Simulation summary

* La-Pt-Zn compound LaPtZn [P-6m2]: HSE06 (remark: without LO-TO splitting) maximum zone-center phonon frequency (no LO-TO splitting) 190 cm⁻¹
* K-Na-Ca-Sn compound KNaCaSn [F-43m]: RPA@r2SCAN E<sub>f</sub> -0.32 eV atom⁻¹
* Zn3CdS4 [P-43m]: PBEsol (remark: without LO-TO splitting) maximum zone-center phonon frequency (no LO-TO splitting) 319 cm⁻¹
* Ti-Ta-Mo compound TiTa<sub>4</sub>Mo [C2/m], -0.75% [100] uniaxial strain: r²SCAN (remark: without LO-TO splitting) maximum zone-center phonon frequency (no LO-TO splitting) 242 cm⁻¹
* AgCuMnSiTe<sub>4</sub> [I-4], using the CuAgHgSiTe<sub>4</sub> cell parameters: HSE06 mean nearest-neighbour (NN) spacing 2.618 Å, average distance from the Mn site to its 4 nearest neighbors 2.818 Å
* BrSeV [P2<sub>1</sub>/m], at 2 GPa: HSE06+D3 maximum local spin moment 2.094 μ_B
* zirconium platinum silicide (Zr<sub>6</sub>PtSi<sub>2</sub>) [P-62m]: rSCAN E<sub>f</sub> -0.76 eV atom⁻¹
* Y2HfN3 [P-3m1]: AM05 computed E<sub>gap</sub> 0.00 eV
* cesium silver bromide (CsAgBr<sub>2</sub>) [R-3m]: r²SCAN average volume per atom 33.7 Å³/atom; vs measured: CsAgBr2 (Cmcm): volume = 33.86 Å³/atom (diffraction)
* YHf2Rh3 [P4/mmm]: r²SCAN (remark: without LO-TO splitting) maximum zone-center phonon frequency (no LO-TO splitting) 175 cm⁻¹
* V-Fe-Ni compound VFe<sub>2</sub>Ni [R-3m]: PBEsol lowest zone-center optical phonon frequency (negative if imaginary) 21.33 cm⁻¹
* AsCd<sub>2</sub>I [I-42d], at 1 GPa: CAM-B3LYP average volume per atom 33.6 Å³/atom
* magnesium zinc selenide (Mg<sub>2</sub>Zn<sub>5</sub>Se<sub>7</sub>) [R3m]: r²SCAN E<sub>f</sub> -1.01 eV atom⁻¹
* gamma-CdH<sub>2</sub>O<sub>2</sub>, (001) in-plane biaxial strain of +3%: PBEsol static dielectric constant ε<sub>0</sub> 8.8
* CuAu-I Ga<sub>0.5</sub>Al<sub>0.5</sub>As: HSE06 computed minimum direct energy gap 1.952 eV
* lanthanum titanium gallium carbide (LaTi<sub>2</sub>GaC) [P4/mmm]: WC (remark: doubtful: it includes the strain energy of another functional's geometry) E<sub>f</sub> -0.22 eV atom⁻¹
* AsBGaN [P-6m2]: SevenNet-0+D3(BJ) (machine-learned potential) (remark: doubtful: it relaxed to a cell whose proportions differ from the given one's by over 8%) C<sub>44</sub> 4.53 GPa, ν<sub>VRH</sub> 0.343
* Pt [I4/mmm]: r²SCAN average volume per atom 15.5 Å³/atom; vs measured: Pt (Fm-3m): volume = 15.08 Å³/atom (diffraction)
* indium gallium aluminum phosphide (In<sub>2</sub>Ga<sub>2</sub>AlP<sub>5</sub>) [I-4m2]: PET-OMAD-S (machine-learned potential) incompressibility 73 GPa
* HgS<sub>2</sub>Se<sub>2</sub>Zn<sub>3</sub> [Amm2]: MGGAC CBM effective mass 0.17 m_e
* magnesium copper hafnium telluride (MgCu<sub>2</sub>HfTe<sub>4</sub>) [I-42m], (001) in-plane biaxial strain of -3%: r²SCAN E(ε) − E(0) 9.054 meV atom⁻¹, mean in-plane stress (negative in compression) -1.643 GPa
* half-Heusler PbPtZr: r²SCAN incompressibility 134 GPa
* Ca-La-Co-Ni compound Ca<sub>2</sub>La<sub>4</sub>CoNi<sub>3</sub> [Cm], +2% biaxial strain parallel to (001), zero out-of-plane strain: PBEsol (remark: without LO-TO splitting) maximum zone-center phonon frequency (no LO-TO splitting) 160 cm⁻¹
* At<sub>3</sub>Lu [Cmcm], using the LaAt<sub>3</sub> cell parameters: PET-MAD-S 1.6+D3(BJ) (machine-learned potential) (remark: without LO-TO splitting) maximum zone-center phonon frequency (no LO-TO splitting) 102 cm⁻¹